First-principles data

Mn replacing Sn (MnSn) in scrutinyite-type O2Sn (25% Mn) was studied in HSE06, where its theoretical widest gap near the Fermi level equals 3.244 eV, its theoretical gap between filled and empty levels equals 3.244 eV, its net spin moment of the cell equals 3 μB and its largest spin moment on one atom equals 2.776 μB. In the lab, O2Sn (Pbcn) shows a band gap of 3.74 eV (film, optical transmission).

Within r2SCAN+D3(BJ), a neutral Ca vacancy (VCa) in Ca2Pd2Sr (space group #127) (30-atom cell, from the pure elements) is found to have a formation energy of 2.39 eV.

Al6Co5Cu2Ir (space group #6) was studied in HSE06, where its density of states within about 0.4 eV of the Fermi level equals 0.309 states/eV per atom, its spin polarisation near the Fermi level equals -16.36 % and its largest spin moment on one atom equals 2.084 μB.

Mg2PdAu6 (space group C2/m) was studied in r2SCAN, where its shortest distance between two atoms equals 2.776 Å.

A neutral La vacancy (VLa) in Ge3La2SnZn4 (space group #115) (30-atom cell) was studied in optPBE-vdW, where its density of states within about 0.4 eV of the Fermi level equals 0.270 states/eV per atom.

Within PBEsol, FeRh2Co (space group I-4m2) is found to have a volume of 12.2 Å³/atom.

B2PrRh3 (space group #191) was studied in PBEsol, where its density equals 10.04 g/cm³, its mean distance to the nearest neighbour equals 2.336 Å and its mean distance from Pr to its 20 nearest neighbours equals 3.113 Å.

Within HSE06, a (010)-oriented slab of ScZn2Zr (about 14 Å thick ({110} on the underlying cubic axes), with Y for the outermost Sc) is found to have a density of states within about 0.2 eV of the Fermi level of 0.540 states/eV per atom.

The (100) face of Co5MnZn2 (space group #139) (4.0 Å film) was studied in HSE06, where its theoretical band gap equals 0.00 eV.

Within AM05, the (010) face of Mo3Si4Zr2 (space group #14) (13.4 Å film) is found to have a work function of 3.37 eV.

Within optB88-vdW, the (11-20) face of CaIn2LaRh4 (space group #187) (6.8 Å film) (remark: doubtful: it includes the strain energy of another functional's geometry) is found to have a surface energy of 1.28 J/m2.

Pb replacing In (PbIn) (next to 1 P and 3 S) in In5P3S3 (space group #6) (1 in 15) was studied in PET-OMat-S (machine-learned potential), where its substitution energy equals 1.28 eV.

Hf2Ni9Sn (space group #123) was studied in PBEsol, where its density of states within about 0.4 eV of the Fermi level equals 0.364 states/eV per atom.

Within HSE06, the (001) surface of Pd3Ag2Sn (space group P2/m) (20.8 Å film) is found to have a work function of 4.68 eV.

The (010) face of K2Ni3Se4 (space group #70) (7.8 Å film) was studied in HSE06, where its theoretical band gap equals 0.00 eV.

Within r2SCAN, a neutral Si-on-Mg antisite (8-fold site) in Sr2Mg5Si3 (space group P4mm) (30-atom cell) is found to have a density of states within about 0.4 eV of the Fermi level of 0.236 states/eV per atom.